{"formula": "Na6Al2As3P", "sg": "Cm", "xc": "DFT (PBEsol)", "remark": "doubtful: two programs disagree under PBEsol", "hole mass (harmonic mean over directions) [m_e]": 1.491}
{"formula": "YNiCuZn", "sg": "R3m, No. 160", "xc": "DFT (PBEsol)", "lowest optical phonon at the zone centre (negative if imaginary) [cm⁻¹]": 96.69}
{"formula": "PtAu", "sg": "P4/mmm, No. 123", "case": "superlattice with 3/3 periodicity", "xc": "hybrid DFT (HSE06)", "density of states within about 0.4 eV of the Fermi level [states/eV per atom]": 0.650}
{"formula": "AlNbO4", "sg": "I41md, No. 109", "xc": "HSE06+BSE", "binding energy of the lowest direct exciton [eV]": 0.613, "refractive index at 589 nm with excitons": 2.276}
{"formula": "BaZnOSe", "sg": "Cmcm, No. 63", "xc": "DFT (PBEsol)", "bulk modulus [GPa]": 60}
{"formula": "NaZnP", "sg": "P63/mmc, No. 194", "xc": "MACE-MPA-0 (machine-learned potential)", "elastic constant C44 [GPa]": 18.32, "Poisson's ratio (Hill average)": 0.259, "longitudinal speed of sound in a polycrystal [km/s]": 4.949, "transverse speed of sound in a polycrystal [km/s]": 2.822, "elastic Debye temperature [K]": 340.6}
{"formula": "AgAlS2", "sg": "P3m1, No. 156", "case": "ε_biax = -0.5% in the (10-10) plane", "xc": "hybrid DFT (HSE06)", "calculated smallest direct gap [eV]": 2.992, "energy relative to the unstrained cell [meV/atom]": 0.489, "mean in-plane stress, positive in tension [GPa]": -0.858, "measured": "unstrained AgAlS2 (chalcopyrite, I-42d): band gap = 3.13 eV"}
{"formula": "Nb2CSi", "sg": "P63/mmc, No. 194", "xc": "DFT (PBEsol)", "formation energy [eV per atom]": -0.65}
{"formula": "Pd5PtCu2", "sg": "I4/mmm, No. 139", "xc": "EAM (force field)", "transverse speed of sound in a polycrystal [km/s]": 2.053, "elastic Debye temperature [K]": 285.0}
{"formula": "SrMgLa2", "sg": "Pmm2", "xc": "hybrid DFT (HSE06)", "calculated band gap [eV]": 0.00}
{"formula": "ordered Sr0.8Ca0.2S", "sg": "I4/mmm, No. 139", "xc": "GW (G0W0 from PBEsol)", "calculated smallest direct gap [eV]": 3.987}
{"formula": "ordered Sc0.5In0.25Ga0.25N", "sg": "P3m1, No. 156", "case": "[0001] axis strained uniaxially by +1.6%", "xc": "DFT (r2SCAN)", "mean transverse strain [%]": -0.521}
{"formula": "LuAsO4", "sg": "I41/a, No. 88", "xc": "HSE12s", "calculated smallest direct gap [eV]": 6.340}
{"formula": "ordered W0.4Mo0.6N", "sg": "P-6m2, No. 187", "xc": "DFT (PBEsol)", "density of states within about 0.2 eV of the Fermi level [states/eV per atom]": 0.559}
{"formula": "Y2PtAu", "sg": "Amm2", "case": "on the lattice of Y2PtCu", "xc": "r²SCAN+SOC", "density of states within about 0.2 eV of the Fermi level [states/eV per atom]": 0.534, "mean Fermi velocity [10⁵ m/s]": 4.583}
{"formula": "BaSrPd2P2", "sg": "P-3m1", "xc": "PET-OMat-S (machine-learned potential)", "lowest optical phonon at the zone centre (negative if imaginary) [cm⁻¹]": 66.43}
{"formula": "ScAl2N3", "sg": "I-4m2, No. 119", "xc": "RS-DDH", "calculated smallest direct gap [eV]": 3.884}
{"formula": "MnCo5As", "sg": "P4/mmm, No. 123", "xc": "MACE-MPA-0 (machine-learned potential)", "shear modulus (Hill average) [GPa]": 67.16, "Young's modulus (Hill average) [GPa]": 175.6, "elastic constant C11 [GPa]": 211.1, "elastic constant C12 [GPa]": 102.5, "elastic constant C13 [GPa]": 137.1, "elastic constant C33 [GPa]": 194.4}
{"formula": "CsCl-type CaO", "xc": "DFT (PBEsol)", "remark": "without LO-TO splitting", "highest zone-center phonon frequency [cm⁻¹]": 136, "measured": "CaO (Fm-3m): highest zone-centre phonon = 295 cm⁻¹ (infrared dielectric response)"}
{"formula": "InAl2B2As5", "sg": "R3m, No. 160", "case": "applied [11-20]–[0001] shear of +2.25%", "xc": "DFT (PBEsol)", "lowest optical phonon at the zone centre (negative if imaginary) [cm⁻¹]": 33.73}
{"formula": "Zr2MoAu", "sg": "P4/mmm, No. 123", "xc": "DFT (PBEsol)", "remark": "without LO-TO splitting", "highest zone-center phonon frequency [cm⁻¹]": 228}
{"formula": "Pd2AgZn", "sg": "P4/mmm, No. 123", "xc": "hybrid DFT (HSE06)", "elastic Debye temperature [K]": 277.5}
{"formula": "SrMg2CuGa", "sg": "I4mm, No. 107", "xc": "hybrid DFT (HSE06)", "remark": "doubtful: it includes the strain energy of another functional's geometry", "formation energy [eV per atom]": -0.20}
{"formula": "Rh2LiSi2", "sg": "P4/mbm, No. 127", "xc": "DFT (PBEsol)", "density of states within about 0.2 eV of the Fermi level [states/eV per atom]": 0.232}
{"formula": "HfZr3I8", "sg": "R3m", "xc": "v2-sregTM", "hole mass (harmonic mean over directions) [m_e]": 0.551}
{"formula": "LiCu2BiS4", "sg": "I-42m, No. 121", "case": "ε_biax = +1.5% in the (001) plane", "xc": "DFT (r2SCAN)", "lowest optical phonon at the zone centre (negative if imaginary) [cm⁻¹]": 71.20}
{"formula": "SrCaZnBiAs", "sg": "Cmc21, No. 36", "xc": "r²SCAN+D3(BJ)-ATM", "volume [Å³ per atom]": 27.5}
{"formula": "Al2Se5", "sg": "C2/m", "case": "-2% uniaxial strain along [010]", "xc": "HSE06+D3(BJ)", "energy relative to the unstrained cell [meV/atom]": 3.080, "uniaxial stress, positive in tension [GPa]": -2.139}
{"formula": "LiYPdSi", "sg": "F-43m", "xc": "MACE-MPA-0 (machine-learned potential)", "volume [Å³ per atom]": 16.9}
{"formula": "CsPtH2", "sg": "Cmcm, No. 63", "xc": "PET-MAD-S 1.6 (machine-learned potential)", "volume [Å³ per atom]": 22.6}
{"formula": "La3YO8", "sg": "Cm, No. 8", "xc": "MACE-MPA-0 (machine-learned potential)", "bulk modulus [GPa]": 132}
{"formula": "ordered In0.5Al0.5P0.5Sb0.5", "sg": "R3m, No. 160", "xc": "MACE-MPA-0 (machine-learned potential)", "remark": "without LO-TO splitting", "highest zone-center phonon frequency [cm⁻¹]": 333}